1. Ag$_2$YSi$_2$ (No. 139): HSE06 volume 18.4 Å³ per atom
2. antiperovskite InSc$_3$N (No. 221): WC volume 17.2 Å³ per atom [measured: volume = 17.60 Å³/atom (diffraction)]
3. ScIn$_4$CuO$_8$ (No. 216): MACE-MPA-0 (machine-learned potential) volume 13.5 Å³ per atom
4. Zn$_5$Mg$_3$S$_8$ (No. 160): MACE-MPA-0 (machine-learned potential) volume 21.3 Å³ per atom
5. C$_{16}$H$_8$N$_2$ (No. 2): PET-MAD-S 1.6+D3(BJ) (machine-learned potential) volume 10.4 Å³ per atom [measured: volume = 10.38 Å³/atom (103 K, diffraction)]
6. C$_2$Si$_3$ (No. 74), 1.5 GPa: PET-MAD-S 1.6 (machine-learned potential) volume 11.9 Å³ per atom
7. TiKRbCl$_6$ (No. 82): LAK volume 26.3 Å³ per atom
8. TlSiP (No. 160): HSEsol volume 23.9 Å³ per atom
9. Ta$_2$B (No. 140), uniaxial strain ∥ [100]: +3%: r2SCAN volume 13.9 Å³ per atom [measured: unstrained Ta2B (I4/mcm): volume = 13.56 Å³/atom (diffraction)]
10. GeO$_2$ (No. 182): PET-OMat-S (machine-learned potential) volume 18.1 Å³ per atom [measured: GeO2 (P42/mnm): volume = 9.21 Å³/atom (diffraction)]
11. AlN (No. 216), 6 GPa: PBEsol volume 10.3 Å³ per atom [measured: AlN (P63mc) at ambient pressure: volume = 10.43 Å³/atom (diffraction)]
12. Ni2ZrTi (C2/m), at 5 GPa: r2SCAN volume 14.6 Å³ per atom
13. Mo$_5$Nb$_3$ (No. 44): HISS volume 16.1 Å³ per atom
14. C$_2$H$_{18}$ZnN$_2$O$_{12}$S$_2$ (No. 2), 1 GPa: MACE-MPA-0+D3(BJ) (machine-learned potential) volume 8.5 Å³ per atom
15. CdZnFr$_2$As$_2$ (No. 187), +1% isotropic strain within the (0001) plane: PET-MAD-S 1.6 (machine-learned potential) volume 34.9 Å³ per atom
16. Sc$_2$C (No. 164), 16 GPa: PBEsol volume 15.0 Å³ per atom